GGA-PBEsol gives the neutral V_Ti defect in TiNbAlC (P-6m2) (calculated in a cell of 32 atoms) an electronic density of states near the Fermi level (within about 0.4 eV) of 0.381 states/eV per atom.

PET-MAD-S 1.6 (machine-learned potential) predicts that Al8As3PSb4 (I-4m2) has a cell volume per atom of 25.8 A^3/atom.

GGA-PBEsol gives hexagonal LaCl3 (P63/m) a cell volume per atom of 25.7 A^3/atom.

GGA-PBEsol gives wurtzite CdS (P63mc) (remark: doubtful) a mean clamped-ion dielectric constant of 6.294 and an orientationally averaged refractive index in the long-wavelength limit of 2.509. Experiment gives it an electronic permittivity of 5.2 and a refractive index of 2.529 (wurtzite).

r²SCAN+D3(BJ) gives zinc-blende BAs a K0 of 146 GPa. Experiment gives it a bulk modulus of 148 GPa (cubic).

MACE-MPA-0+D3(BJ) (machine-learned potential) gives AlN (F-43m) a cell volume per atom of 10.5 A^3/atom. In experiments on AlN (P63mc), the volume is 10.43 Å³/atom (diffraction).

GW (G0W0@PBE) predicts that cubic SrTiO3 has a calculated energy gap of 3.27 eV. Experiment gives SrTiO3 (Pm-3m) a band gap of 3.3 eV (cubic perovskite, indirect, approximate).

GGA-PBEsol gives a neutral Ge-on-Co antisite (4-fold site) in Ti4Co7Ge6 (Im-3m) (34-atom cell) a mean outward relaxation of the nearest neighbours around the defect of 0.154 Å and a largest host-atom relaxation distance of 0.155 Å.

GGA-PBE gives WC-type NbN(11-20) surface (P-6m2) (t_film = 8.8 Å) (remark: doubtful: it includes the strain energy of another functional's geometry) a γ_surf of 2.89 J m⁻².

GGA-PBE predicts that MnP-type RhGe has an electronic density of states near the Fermi level (within about 0.2 eV) of 0.468 states/eV per atom.

revPBE gives the Pb_Al defect (site 1 of 4) in TaTiAl8 (P2/m) (1 out of 32) an electronic density of states near the Fermi level (within about 0.4 eV) of 0.525 states/eV per atom.

revPBE gives NaCl-type NaH a calculated direct gap Eg,dir of 4.625 eV.

PET-OMat-S (machine-learned potential) predicts that EuGe2-type BaSi2(11-20) surface (t_film = 4.0 Å) has a γ_surf of 0.56 J m⁻².

r²SCAN gives La3YTa2Nb2O16 (C2) (remark: doubtful) a harmonic mean of the directional hole effective masses of 2.001 mₑ.

GGA-PBEsol gives NaFeAs (P4/nmm) an electronic density of states near the Fermi level (within about 0.2 eV) of 0.510 states/eV per atom.

rSCAN predicts that MgLu2S4 (I41/amd) has a calculated width of the largest electronic gap close to EF of 2.419 eV and a calculated E_gap (HOMO-LUMO) of 2.419 eV.